- Ga1 In1 Li2 Se4 [I-4]: MACE-MPA-0 (machine-learned potential) lowest Γ-point phonon frequency excluding acoustic modes (imaginary reported as negative) 65.85 cm^-1
- Al1 Si3 W2 [P4mm]: HSE06 (remark: doubtful: it includes the strain energy of another functional's geometry) formation enthalpy -0.3 eV atom⁻¹
- InAl4PAs4 [R3m]: PBEsol atomic volume 23 Å^3/atom
- Hg2 Mg2 Se1 Te3 [Cm]: r2SCAN formation enthalpy -0.7 eV atom⁻¹
- Nb1 Ti5 [P-62m]: HSEsol+SOC density of states within about 0.2 eV of the Fermi energy 0.959 states/eV per atom
- In2 Li2 S3 Se1 [C2]: r2SCAN unit cell dimension a 12.72 Å, cell length b 5.746 Å, unit-cell parameter c 5.807 Å, density 3.674 g/cc, average nearest-neighbor distance ⟨d_NN⟩ 2.463 Å, conventional-cell β 116.9 °
- HfAu4 [I4/m]: PET-OMat-S (machine-learned potential) lowest Γ-point phonon frequency excluding acoustic modes (imaginary reported as negative) 68.53 cm^-1
- In1 O1 Sr3 [Pm-3m], at the lattice parameters of Ba3InO: PBEsol+SOC density of states within about 0.2 eV of the Fermi energy 0.860 states/eV per atom
- ordered NbGe0.25Sn0.75 [P-43m]: SCAN calculated band gap 0.0 eV
- Y2Si2CN6 [Immm]: SG4 harmonic mean of the directional hole effective masses 0.720 mₑ
- Hg1 Mg1 Pb1 Sn1 Te4 [P2/m]: PBEsol B_0 48 GPa
- wurtzite InP [P63mc], uniaxially strained by -1.6% along [11-20]: Vashishta (force field) (remark: without LO-TO splitting) highest-frequency Γ mode without LO–TO splitting 359 cm^-1; vs experiment: InP (F-43m): highest zone-centre phonon = 304 cm⁻¹ (at room temperature, by Raman scattering, on a single crystal)
- La2 O5 Te2 Zr2 [I4/mmm], under 12 GPa pressure: HSE06 calculated direct gap E_g,dir 1.280 eV
- Cd1 Mg2 Se5 Zn2 [R3m], +0.5% (0001) biaxial strain: PBEsol+D3(BJ) atomic volume 25 Å^3/atom
- yavapaiite-type SrGeP2O8 [C2/m], uniaxial strain ∥ [010]: +1%, transverse dimensions constant: HSE06+BSE lowest direct exciton binding energy 1.239 eV, energy of the lowest optically active exciton 5.797 eV, n(589 nm) with excitonic effects 1.746
- BaAl2PbO6 [R-3]: HISS (remark: without LO-TO splitting) highest-frequency Γ mode without LO–TO splitting 633 cm^-1
- Cd1 Pb2 Sn1 Te4 [R-3m]: r2SCAN lowest Γ-point phonon frequency excluding acoustic modes (imaginary reported as negative) 22.76 cm^-1
- Mn1 Ni4 Sc1 [F-43m]: MACE-MPA-0 (machine-learned potential) Voigt–Reuss–Hill shear modulus 60.47 GPa, E_Hill 158.8 GPa, single-crystal elastic constant C11 207.9 GPa, single-crystal elastic constant C12 109.0 GPa, single-crystal elastic constant C44 69.16 GPa, Hill-averaged Poisson ratio 0.314
- Ag2 Sc1 Sn1 [P4/mmm]: r2SCAN product of resistivity and electron mean free path in the ab plane 14.10 10⁻¹⁶ Ω m², (ρλ)_c 10.61 10⁻¹⁶ Ω m²
- Hf2 Ir1 O8 Ta1 [Cmm2]: r2SCAN+rVV10 formation enthalpy -2.9 eV atom⁻¹
- N6 Nb4 V1 Zr1 [R3]: PBEsol+DMFT calculated band gap 0.0 eV
- monoclinic ZrO2 [P21/c], under 15 GPa pressure: WC atomic volume 11 Å^3/atom; vs experiment: ZrO2 (P21/c) at ambient pressure: volume = 11.70 Å³/atom (diffraction)
- Ba3 Ge1 O5 [P-43m]: r2SCAN+D3(BJ)-ATM formation enthalpy -2.7 eV atom⁻¹
- Sb1 Se1 Y1 [I4/mmm]: optB88-vdW formation enthalpy -1.4 eV atom⁻¹